portlandite (Ca(OH)2) | PBE0 | volume: 11.2 Å3/atom [measured: volume 10.96 Å³/atom (diffraction)]
KInSe2 in C2/c | RPBE | computed bandgap: 1.49 eV [measured: KInSe2 (C2/c): optical gap 2.71 eV (at an unstated temperature, from a Tauc plot of absorption, on a film)]
Co3 Nb1 in P63mc, no. 186 | PBE+D3 | ΔHf: -0.12 eV/atom [measured: Co3 Nb1 (phase not stated): formation enthalpy -14.1 kcal/mol, or -0.153 eV/atom (298 K)]
hexagonal close-packed Tm | DFT-LDA | shear modulus (isotropic average): 32.2 GPa | E_iso: 79.5 GPa | isotropic Poisson ratio ν: 0.236 | elastic modulus C11: 88.9 GPa | elastic modulus C12: 24.7 GPa | elastic modulus C13: 30.6 GPa [measured: shear modulus 30.4 GPa (hcp, 300 K), Young's modulus 74 GPa (hexagonal), Poisson's ratio 0.213 (polycrystal, 295 K), C11 92.5 GPa (ultrasonic velocities at room temperature), C12 33.5 GPa (ultrasonic velocities at room temperature)]
L12 YPd3 | rev-vdW-DF2 | net magnetization: 0.00 Bohr magnetons per atom
B4 Mn1 in P21/c, no. 14 | BLYP | elastic modulus C33: 478 GPa | elastic modulus C44: 211 GPa | elastic modulus C66: 199 GPa
WOF4 in P-1 | optB88-vdW | unit-cell edge length a: 5.040 Å | lattice parameter b: 8.621 Å | length of lattice vector c: 8.651 Å | α: 112.59 ° | β: 93.94 ° | γ: 94.09 °
W | rVV10 | elastic modulus C33: 508 GPa | elastic modulus C44: 148 GPa | elastic modulus C66: 148 GPa [measured: C44 160.8 GPa (295 K, ultrasonic interferometry)]
infinite-layer LaNiO2 | B3LYP | spin moment per Ni atom: 0.95 μ_B
As2 Cu1 O4 in P42/mbc, no. 135 | r2SCAN0 | ΔHf: -1.21 eV/atom
hexagonal ReB2 | HSE06+D3 | K0: 388 GPa [measured: bulk modulus 360 GPa (hexagonal ReB2, synchrotron powder XRD in diamond anvil cell)]
Cl5 K1 Pb2 in P21/c, no. 14 | DFT (PBE) (remark: it relaxed far from the starting structure) | volume: 29.3 Å3/atom [measured: volume 27.44 Å³/atom (diffraction)]
Fe1 O3 Tb1 in Pnma, no. 62 | PBE+D3 (remark: in its own antiferromagnetic order; 4f moments left out) | net magnetization: 0.00 Bohr magnetons per atom
Ag2 I4 Mo1 O14 in C2/c, no. 15 | r2SCAN0 | unit-cell edge length a: 12.609 Å | lattice parameter b: 5.673 Å | length of lattice vector c: 17.528 Å | β: 99.59 °
B1 KBr | r2SCAN+D4 | static relative permittivity: 4.7 [measured: static permittivity 4.78 (298 K, at 2 MHz)]
otavite (CdCO3) | BLYP | shear modulus (isotropic average): 30.7 GPa | E_iso: 82.0 GPa | isotropic Poisson ratio ν: 0.336 | elastic modulus C11: 153 GPa | elastic modulus C12: 77.0 GPa | elastic modulus C13: 59.2 GPa